Simulation summary

LiMg$_6$RhBe$_8$Si$_{16}$P$_{32}$ [No. 1] | r²SCAN | formation energy from the elements: -0.4 eV per atom
Cu2CdSiSe2S2 [C2] | HSE | theoretical band gap E$_g$: 1.9 eV
Cs$_2$Pd$_3$Se$_4$ [No. 69] | r²SCAN | shear modulus G: 9 GPa | Young's modulus: 24 GPa
SrCaCuGe$_3$ [No. 69] | r2SCAN+rVV10 | net magnetization: 0.0 μB/atom
MgHg$_3$S$_4$ [No. 121] | r2SCAN+rVV10 | D$_{calc}$: 6.33 g/cm3 | decomposition energy ΔE$_d$ (compound minus competing phases): 53 meV atom⁻¹ | cohesive energy per atom: 2.60 eV per atom
Ca$_7$Ni$_{12}$MoO$_{32}$ [No. 1] | r2SCAN+U | theoretical band gap E$_g$: 0.8 eV
Hg3TeSe2 [Imm2] | HSE | theoretical band gap E$_g$: 0.0 eV
Sr$_6$GeO$_8$ [No. 225] | r²SCAN | atomic volume: 17 Å³/atom
TlPb$_2$Se$_3$ (105) [No. 71] | r2SCAN+rVV10 | electron work function: 4.8 eV
HfSeS [No. 156] | r2SCAN+rVV10 | atomic volume: 24 Å³/atom
La2ZnTiO6 [P21/c] | HSEsol | theoretical band gap E$_g$: 4.7 eV; vs experimental value: band gap = 3.9 eV (powder, diffuse reflectance)
La2In3Sn3 [P4mm] | r²SCAN | shear modulus G: 21 GPa | Young's modulus: 56 GPa